Calculations on CsErZnSe3 (space group #63) (structure relaxed with r2SCAN+rVV10) with HSE (remark: 4f levels left out) yield a calculated bandgap of 3.0 eV. Experiment gives it an optical gap of 2.56 eV (for the face normal to the 10.9 Å axis, at an unstated temperature, by optical absorption, on a single crystal).